Calculated properties

| Crystal | Symmetry | System | Functional | Result | lab value |
|---|---|---|---|---|---|
| Pt1 Sn1 Sr1 | No. 198 | - | AM05 | volume 28 Å³/atom | Pt1 Sn1 Sr1 (Pnma): volume 23.97 Å³/atom (diffraction) |
| C$_2$H$_6$S$_2$ | No. 19 | +3% shear strain between [100] and [010] | rVV10 | hole mass (harmonic mean over directions) 3.994 m_e; energy relative to the unstrained cell 0.199 meV/atom; shear stress 0.207 GPa | - |
| Cu1 Pt1 | No. 12 | - | r²SCAN | shortest distance from Pt to another atom 2.633 Å | - |
| Mn1 Pt2 Sb1 | No. 139 | on the lattice of MnRh2Sb | OFR2 | theoretical band gap 0.0 eV | - |